PET-OMat-S (machine-learned potential) run on ZrPd3 [Pm-3m] finished: mean atomic volume = 16.3 Å³ per atom [measured: ZrPd3 (P63/mmc): volume 15.74 Å³/atom (diffraction)]